First-principles data

r²SCAN gives PdCo3GeSi3 (R3) (at 10 GPa) a volume of 11.3 Å3/atom.
rev-vdW-DF2 predicts that Ga<sub>2</sub>AlN<sub>2</sub>P (P6<sub>3</sub>mc, No. 186) (uniaxial strain ε = -3% along [1-100]) has a volume of 14.0 Å3/atom.
r²SCAN gives KBaMo<sub>6</sub>S<sub>6</sub> (P-6, No. 174) a volume of 20.9 Å3/atom.
PET-OMat-S (machine-learned potential) predicts that Ti<sub>2</sub>RhCu<sub>3</sub>Al<sub>2</sub> (P3m1, No. 156) has a volume of 14.5 Å3/atom.
N12 gives Zn<sub>6</sub>GeO<sub>8</sub> (Fm-3m, No. 225) (P = 6 GPa) a volume of 12.8 Å3/atom.
GGA-PBEsol predicts that Ca<sub>3</sub>PClBr<sub>2</sub> (P4/mmm, No. 123) has a volume of 27.1 Å3/atom.
MACE-MPA-0 (machine-learned potential) predicts that CaPb2Te3 (Immm) has a volume of 34.8 Å3/atom.
r²SCAN predicts that Sr<sub>2</sub>Ti<sub>2</sub>Sb<sub>2</sub>OF<sub>2</sub> (I4/mmm, No. 139) (biaxial ε<sub>∥</sub> = +0.75%, (001) plane) has a volume of 19.8 Å3/atom.
LDA gives C<sub>3</sub>H<sub>12</sub>GaN (R3m, No. 160) (P = 6 GPa) a volume of 6.7 Å3/atom. Measurements on C3H12GaN (R3m) at ambient pressure find a volume of 9.78 Å³/atom (150 K, diffraction).
GGA-PBEsol predicts that Ta<sub>6</sub>VFe (Cmmm, No. 65) has a volume of 16.2 Å3/atom.
r2SCAN+rVV10 gives Hf<sub>4</sub>Ni<sub>3</sub>Zn (P4/mmm, No. 123) a volume of 16.1 Å3/atom.
SG4 predicts that LaSc<sub>2</sub>Si<sub>4</sub> (Immm, No. 71) has a volume of 19.0 Å3/atom.